Ge<sub>6</sub>WZr<sub>2</sub> (space group C222) by DFT (PBEsol) -> volume 16.6 Å³ per atom
C14H10Br2 (space group P21/c), at 1 GPa by DFT (r2SCAN) -> electron effective mass 2.70 electron masses
rock-salt HgS (space group Fm-3m) by HSEsol -> density of states within about 0.2 eV of the Fermi level 0.331 states/eV per atom, mean Fermi velocity 5.681 10⁵ m/s
MgPbSnTe<sub>3</sub> (space group Imm2), +1% biaxial strain in the (100) plane by hybrid DFT (HSE06) -> volume 31.5 Å³ per atom
Ba2HfNbO6 (space group Fm-3m), biaxial ε_∥ = +1%, (111) plane by PET-OMAD-S (machine-learned potential) -> volume 14.1 Å³ per atom
AlGeTe<sub>3</sub> (space group P2<sub>1</sub>/m) by DFT (r2SCAN) (remark: doubtful: it includes the strain energy of another functional's geometry) -> formation energy -0.20 eV per atom
C<sub>2</sub>Mo<sub>3</sub>N<sub>2</sub>Ta (space group R-3m) by BEEF-vdW -> density of states within about 0.2 eV of the Fermi level 0.561 states/eV per atom
Cu<sub>2</sub>NiTaTi (space group P4/nmm) by DFT (LDA) (remark: doubtful) -> density of states within about 0.2 eV of the Fermi level 0.510 states/eV per atom
LaYAl2O6 (space group Imm2), at 3 GPa by HSE06@PBE -> calculated band gap 5.99 eV
AlN<sub>8</sub>ScY<sub>6</sub> (space group P2/m) by SevenNet-l3i5 (machine-learned potential) -> lowest optical phonon at the zone centre (negative if imaginary) -78.79 cm⁻¹
C<sub>12</sub>Y (space group Fm-3m) by DFT (r2SCAN) -> density of states within about 0.4 eV of the Fermi level 0.285 states/eV per atom
Co<sub>7</sub>Ir (space group P4/mmm) by hybrid DFT (HSE06) (remark: doubtful: the cell isn't fully relaxed) -> volume 12.2 Å³ per atom
LaO<sub>4</sub>Rb<sub>2</sub>Y (space group P2/m) by DFT (r2SCAN) -> bulk modulus 79 GPa
C<sub>2</sub>CdFeO<sub>6</sub> (space group R-3), spins alternating (10-10) planes by DFT (r2SCAN) -> density 4.544 g/cm³, mean distance to the nearest neighbour 1.465 Å
Pt7Ni (space group Fm-3m), spins ferromagnetic by DFT (LDA) -> magnetic moment 0.20 μB per atom
Al<sub>2</sub>BN<sub>2</sub>P (space group P3m1) by rSCAN -> density of states within about 0.4 eV of the Fermi level 0.121 states/eV per atom
AuSnSb (space group P213), +2% biaxial strain in the (001) plane by DFT (r2SCAN) -> density 9.467 g/cm³, mean distance to the nearest neighbour 2.792 Å, shortest distance from Sb to its first shell of neighbours 2.789 Å, longest distance from Sb to its first shell of neighbours 2.898 Å, strain normal to the (001) plane -1.369 %
Ge<sub>3</sub>Y (space group Cmcm), +2% biaxial strain in the (100) plane, other dimensions held by DFT (LDA) -> calculated band gap 0.00 eV
wurtzite CdS (space group P6<sub>3</sub>mc), started as wurtzite by hybrid DFT (HSE06) -> calculated smallest direct gap 2.285 eV; vs experiment: band gap = 2.42 eV
Xe (space group P6<sub>3</sub>/mmc), at 6 GPa by PET-OMAD-S+D3(BJ) (machine-learned potential) -> volume 35.7 Å³ per atom
Mo<sub>2</sub>W (space group P-1), at 5 GPa by DFT (r2SCAN) -> lattice constant a 2.723 Å, lattice constant b 5.216 Å, lattice constant c 6.846 Å, density 13.39 g/cm³, mean distance to the nearest neighbour 2.720 Å, shortest distance from Mo to its first shell of neighbours 2.719 Å
MgTe<sub>2</sub>Zr (space group P6<sub>3</sub>/mmc) by PET-OMat-S (machine-learned potential) -> shear modulus (Hill average) 37.72 GPa, Young's modulus (Hill average) 93.58 GPa, elastic constant C11 106.2 GPa, elastic constant C12 32.58 GPa, elastic constant C13 41.91 GPa, elastic constant C33 95.48 GPa
V2GaGe (space group P63/mmc) by PET-OMAD-S (machine-learned potential) -> lowest optical phonon at the zone centre (negative if imaginary) 108.7 cm⁻¹
C10H12N2O8S2 (space group P-1), at 1 GPa by r2SCAN+rVV10 -> volume 9.5 Å³ per atom; vs experiment: C10H12N2O8S2 (P-1) at ambient pressure: volume = 10.53 Å³/atom (diffraction)